Computed values

According to LDA, MoO$_{3}$-II (remark: doubtful: it includes the strain energy of another functional's geometry) has a heat of formation of -2.25 eV atom⁻¹. Experiment gives MoO3 (molybdite, Pnma) a formation enthalpy of -745.2 kJ/mol (298 K).
According to PBE, Ge$_\text{Al}$ (next to 3 Ag and 9 Al) in CoAg$_{2}$Al$_{5}$ in P$\bar{3}$m1 (1 in every 20 substituted) has a ΔE$_{sub}$ of 0.38 eV.
According to PBEsol, Zn2Ni2TiSiO8 in Imm2 has a mean Zn–neighbor distance (6 nearest neighbors) of 2.086 Å.
According to rev-vdW-DF2, a nanosheet of SnGeSe$_{2}$ in Pmc2$_{1}$ (number of layers: 1) (remark: doubtful) has an ionization potential (IP) of 4.48 eV.
At the PBE level, neutral V$_\text{Si}$ (site 2 of 2) in alpha-Si$_{3}$N$_{4}$ (28-atom supercell, Si-rich conditions) (remark: doubtful: it includes the strain energy of another functional's geometry) shows an E$_{form}$ of 11.00 eV.
According to r²SCAN, GeSi$_{3}$C$_{3}$Sn in P3m1 has a lattice parameter a of 3.382 Å and a cell length c of 11.38 Å.
At the LDA level, CoPdGe in P4/nmm shows a DOS within ~0.2 eV of E$_{F}$ of 1.031 states/eV per atom, a degree of spin polarisation around E$_{F}$ of -43.53 % and a maximum spin magnetic moment on a single atom of 0.381 Bohr magnetons.
According to PBEsol, BaZn$_{2}$Sn$_{2}$ in P4/nmm has a lattice parameter a of 4.723 Å, a cell length c of 11.07 Å, a crystallographic density D$_{x}$ of 6.798 g cm⁻³, an average nearest-neighbour interatomic distance of 2.878 Å and a minimum interatomic distance of 2.646 Å. In the lab, it shows a = 4.746, c = 11.33 Å (powder X-ray diffraction) and a density of 6.63 g/cm³ (CaBe2Ge2 type, measured density).